{"formula": "PtNi", "case": "slab cut parallel to the (110) plane, about 8 Å thick ({100} on the underlying cubic axes), with Cu for the outermost Pt", "xc": "DFT-LDA", "calculated band gap Eg [eV]": 0.00}
{"formula": "NiK2As2", "sg": "Cmcm", "xc": "DFT (PBEsol)", "remark": "doubtful: the gap is so narrow that the bands may be crossed or inverted", "calculated band gap Eg [eV]": 0.05}
{"formula": "Li4PH", "sg": "I41/a", "xc": "DFT (PBEsol)", "calculated band gap Eg [eV]": 1.08}
{"formula": "NbZrHfGeO8", "sg": "Pm", "xc": "revPBE", "calculated band gap Eg [eV]": 0.00}
{"formula": "Al2Ga2InAs5(11-20) surface", "sg": "R3m", "case": "8.1 Å film", "xc": "DFT (PBE)", "calculated band gap Eg [eV]": 1.04}
{"formula": "hexagonal silver(I) oxide(10-10) surface", "case": "11.1 Å film", "xc": "DFT (PBE)", "calculated band gap Eg [eV]": 0.00, "experiment": "bulk Ag2O (Pn-3m): band gap = 1.4 eV (direct, approximate)"}
{"formula": "Al4TeSeS2", "sg": "Pm", "xc": "HSE06@PBE", "calculated band gap Eg [eV]": 2.33}
{"formula": "TaNbSe2S2I4", "case": "sheet", "xc": "PBE0@PBE", "calculated band gap Eg [eV]": 2.91}
{"formula": "germanium", "sg": "C2/m", "xc": "DFT (PBEsol)", "calculated band gap Eg [eV]": 0.00}
{"formula": "Cd2MgS2Se(11-20) surface", "sg": "P3m1", "case": "6.3 Å film", "xc": "HSE06@PBE", "calculated band gap Eg [eV]": 2.90}
{"formula": "CdMg2O3(10-10) surface", "sg": "P-3m1", "case": "10.6 Å film", "xc": "HSEsol", "calculated band gap Eg [eV]": 0.45}
{"formula": "InB5As6", "sg": "Pm", "xc": "DFT (PBEsol)", "calculated band gap Eg [eV]": 0.00}
{"formula": "Sn2CdAu", "case": "slab cut parallel to the (10-10) plane, about 12 Å thick (on the ordered crystal's own axes), with Ge for the outermost Sn", "xc": "PW91", "calculated band gap Eg [eV]": 0.00}
{"formula": "cesium hexafluorozirconate", "sg": "P-3m1", "xc": "r2SCAN meta-GGA", "calculated band gap Eg [eV]": 7.63}
{"formula": "wurtzite gallium phosphide(11-20) surface", "case": "9.7 Å film", "xc": "MS2", "calculated band gap Eg [eV]": 1.87, "experiment": "GaP (P63mc): band gap = 2.19 eV (nanostructure, film, 10 K, photoluminescence excitation)"}
{"formula": "rubidium bromide", "case": "slab cut parallel to the (001) plane, about 10 Å thick", "xc": "HSE06 hybrid DFT", "calculated band gap Eg [eV]": 5.42}